PdCoRb2F6 [#225] by r²SCAN+U => density 5.01 g/cc, formation energy ΔEcp relative to the most competing phases 4 meV per atom
FeNiRh3Sn [I4/mmm] by r²SCAN => net spin moment 0.96 μB/atom
KSrMo2O6 [I-4m2] by r²SCAN+U => largest atomic magnetic moment 0.99 Bohr magnetons, spontaneous magnetization 0.00 T, energy gain of the FM state over the most stable alternative spin configuration -57.7 meV per magnetic atom
Tl6GeI10 [#163] by HSE06 under pressure (with r²SCAN+rVV10's cells and pressures) => dE_g/d ln V of the lowest direct gap (HSE06) 3.41 eV
trinickel diselenide (Ni3Se2) [#230] by r²SCAN => excess of the DOS just below EF over the DOS just above EF 31 %, DOS on the side of EF with fewer states 0.57 per eV per atom
Cu6GdO8Cl [#225] by r²SCAN (remark: the magnetic order is undecided) => largest atomic magnetic moment 6.84 Bohr magnetons, spontaneous magnetization 0.18 T, modulus of the electron spin polarization P(EF) 91 %, energy gain of the FM state over the most stable alternative spin configuration -3 meV per magnetic atom
AlMn9 [#26] by r²SCAN => net spin moment 0.00 μB/atom
AgRbBr3 [#221] by r²SCAN+rVV10 => net spin moment 0.00 μB/atom
BiTiOsO6 [P312] by r²SCAN => enthalpy of formation -1.91 eV per atom
MoLu6Sb2 [#189] by r²SCAN => enthalpy of formation -0.60 eV per atom
Cs2GeO3 [Cmcm] by r²SCAN+U => density 4.79 g/cc
BaPbSiO6Se [#1] by an optimally tuned hybrid with spin-orbit coupling => theoretical VBM–CBM gap 5.75 eV
TmTbF6 [#225] by GGA-PBE => volume per atom 20.7 A^3/atom
MgTiV2N4 [P-3m1] by r²SCAN => enthalpy of formation -1.39 eV per atom
cubic perovskite strontium metasilicate, NM calculation by GGA-PBE => theoretical VBM–CBM gap 2.52 eV
HgC2H6 [#58] by r²SCAN+D3 => theoretical direct gap Eg^dir 4.48 eV
Ti3MnN4 [#166] by r²SCAN => volume per atom 9.7 A^3/atom
ferric oxide (Fe2O3) [#12] by r²SCAN+U => density 4.82 g/cc, formation energy ΔEcp relative to the most competing phases 62 meV per atom [experimental value: Fe2O3 (hematite, R-3c): density = 5.26 g/cm³ (specific gravity)]
Fe2CsO4 [#82] by r²SCAN => largest atomic magnetic moment 3.45 Bohr magnetons, spontaneous magnetization 0.09 T, modulus of the electron spin polarization P(EF) 100 %, energy gain of the FM state over the most stable alternative spin configuration -291 meV per magnetic atom
Sb2Te2Se [#160] by HSE => theoretical direct gap Eg^dir 0.30 eV [experimental value: Sb2Te2Se (R-3m): band gap = 0.34 eV (296 K, optical transmission)]
Bi2F9 [#148] by HSE => theoretical VBM–CBM gap 4.62 eV
Au2ICl [#38] by r²SCAN+rVV10 => volume per atom 29.3 A^3/atom
B4S6Cl4 [#1] by r²SCAN+D4 => volume per atom 23.9 A^3/atom
Ca3VN3 [Cmcm] by r²SCAN+rVV10 => volume per atom 15.7 A^3/atom [experimental value: volume = 16.02 Å³/atom (diffraction)]
Hf3IrPt2Sn3 [Imm2], no spin by GGA-PBE => enthalpy of formation -0.87 eV per atom
BaTl4Te3 [#140] by r²SCAN+rVV10 => net spin moment 0.00 μB/atom
Cu2BaO2 [#141] by HSE => enthalpy of formation -1.42 eV per atom
CaZn2 [I41/amd] by GGA-PBE => density 4.14 g/cc, formation energy ΔEcp relative to the most competing phases 47 meV per atom, cohesive energy 1.63 eV per atom, total DOS at the Fermi energy 0.61 per eV per atom
CuAgF6 [#148] by r²SCAN+rVV10 => density 4.96 g/cc, formation energy ΔEcp relative to the most competing phases -2 meV per atom, cohesive energy 3.02 eV per atom
Li3Si [Fm-3m] by r²SCAN => enthalpy of formation -0.22 eV per atom
AlZnRbF6 [#74] by r²SCAN => theoretical direct gap Eg^dir 5.62 eV
Y2BaS4 [#62] by HSE => volume per atom 25.7 A^3/atom